First-principles data

| formula | space group | case | experimental value | theory | remark | result |
|---|---|---|---|---|---|---|
| rock-salt HfN | - | neutral V_Hf, 32-atom cell | - | TPSS | - | electronic density of states near the Fermi level (within about 0.4 eV) 0.277 states/eV per atom |
| (100)-oriented orthorhombic PtGe surface | - | 5.8 Å film | - | PET-OMat-S (machine-learned potential) | - | specific surface energy 1.1 J/m^2 |
| CsK3I2Br2 | I4/mmm | - | - | vdW-DF | - | bulk modulus 16 GPa |
| (11-20)-oriented w-BN surface | - | 3.8 Å film | - | DFT (PBEsol) | - | IP 6.2 eV |
| In2SeS | R3m | sheet, 1 layer | - | r2SCAN+rVV10 | doubtful | EA 4.4 eV |
| wurtzite CdS | P63mc | Cl substituting for S, 1 in 18 | undoped CdS (P63mc): band gap 2.42 eV | DFT-LDA | - | theoretical width of the largest electronic gap close to EF 0.876 eV; theoretical energy separation between the highest filled and lowest empty states 0.000 eV |
| alpha-Al2O3 | R-3c | - | a = 4.758, c = 12.991 Å (α) | DFT (PBEsol) | - | a-axis lattice constant 4.780 Å; c-axis lattice parameter 13.03 Å |
| TaMoSe3S | - | nanosheet | - | DFT (PBEsol) | - | electronic density of states near the Fermi level (within about 0.4 eV) 0.505 states/eV per atom; mixing energy relative to isostructural TaMoSe4 and TaMoS4 sheets -10.62 meV atom⁻¹ |
| PtS2 | - | nanosheet | - | DFT (PBE) | - | a-axis lattice constant 3.575 Å; average nearest-neighbor distance 2.402 Å; z_max − z_min of the atomic positions 2.457 Å; average distance between Pt and its 6 nearest neighbours 2.402 Å |
| VNbO4 | Imm2 | - | - | optB88-vdW | doubtful | electronic density of states near the Fermi level (within about 0.2 eV) 0.186 states/eV per atom; spin polarization around the Fermi energy 87.23 % |
| fluorite-type PtGa2 | Fm-3m | neutral Pt_i, 24-atom cell, Pt-rich | - | TPSS | doubtful: it includes the strain energy of another functional's geometry | energy of formation -0.6 eV |
| 2H beta-GaSe | - | nanosheet, 2 layers | GaSe (phase not stated): electron affinity 3.35 eV | PBE+D3(BJ) | - | EA 4.0 eV |
| (11-20)-oriented InGaN2 surface | P3m1 | 6.7 Å film | - | HSE06@PBE | - | EA 4.4 eV |
| ScSbSe2Te | R3m | nanosheet, 1 layer | - | r2SCAN meta-GGA | doubtful | EA 3.9 eV |
| GeSiCSn | R3m | neutral V_Sn, 28-atom cell, from the pure elements | - | revPBE+D3(BJ) | doubtful: it includes the strain energy of another functional's geometry | energy of formation 3.8 eV |
| CdZnTe2 | P3m1 | (11-20) surface, 6.7 Å film | - | DFT (PBE) | - | IP 5.5 eV |
| CdZn3S2Se2 | Cm | under +2.4% of biaxial strain in the (11-20) plane (on the ordered crystal's own axes) | - | HSE06 hybrid DFT | - | theoretical width of the largest electronic gap close to EF 2.128 eV; theoretical energy separation between the highest filled and lowest empty states 2.128 eV |
| LiPbOI | C2/m | (010) surface, 10.1 Å film | - | DFT (PBE) | - | specific surface energy 0.2 J/m^2 |
| TaZrN | P4/nmm | (100) surface, 4.6 Å film | - | DFT (PBEsol) | - | vacuum work function 4.1 eV |
| LaRhGe3 | I4mm | - | band gap 0 eV (a metal, no gap) | vdW-DF-C09 | - | theoretical band gap 0.0 eV |
| (010)-oriented AlIn5As6 surface | Cm | 6.4 Å film | - | DFT (PBEsol) | - | IP 5.0 eV |
| Cs2PbCdBr5Cl | Pmmm | - | - | r2SCAN meta-GGA | - | formation energy -1.6 eV per atom |
| MoSTe | Cm | sheet, 1 layer | - | PBE+D3(BJ) | - | energy of cleavage 0.5 J/m^2 |
| Ti5CN4 | Immm | (010) surface, 4.3 Å film | - | r2SCAN meta-GGA | doubtful: it includes the strain energy of another functional's geometry | specific surface energy 1.6 J/m^2 |
| NbCd3 | - | (111) thin film, about 12 Å thick | - | DFT (PBEsol) | - | vacuum work function 4.2 eV |
| CdI2-type HfS2 | - | nanosheet, 1 layer | - | r2SCAN+rVV10 | - | EA 5.1 eV |
| B27-TiB | - | - | volume 10.67 Å³/atom (diffraction) | DFT-LDA | - | volume 10 A^3/atom |
| Ba4Zn2Bi3Sb | Cm | - | - | PET-OMAD-S (machine-learned potential) | - | bulk modulus 29 GPa |
| Bi2Sb2SeTe2S3 | - | Si_Sb (3-fold site) in a sheet, 25% Si | - | DFT (PBE) | - | net spin magnetic moment per cell 1 μ_B; maximum site-projected spin moment 0.145 μ_B |
| (010)-oriented Ta2O5 surface | Pmmn | 6.6 Å film | Ta2O5 (phase not stated): electron affinity 3.3 eV | PBE0@PBE | - | EA 2.8 eV |
| (001)-oriented YGe3 surface | Cmcm | 3.9 Å film | - | r2SCAN meta-GGA | - | vacuum work function 4.4 eV |
| CdHg5S5Se | P3m1 | P_S (site 3 of 5), 1 in 15 | - | DFT (PBEsol) | - | a-axis lattice constant 4.178 Å; c-axis lattice parameter 20.59 Å; doped-site bond distance d_avg, averaged over the 4 nearest neighbours 2.445 Å; ΔV_atom/V_atom -0.147 % |